crystal & space group & system & experimental value & method & result \\
\hline
Ba₃Y₄O₉ & R3 & - & band gap 5.59 eV (powder, diffuse reflectance) & r²SCAN & calculated energy gap 3.9 eV \\
VSnSe₄ & C2/m & free-standing 2D crystal, 1L & - & rVV10 & net magnetization 0.2 μB per atom \\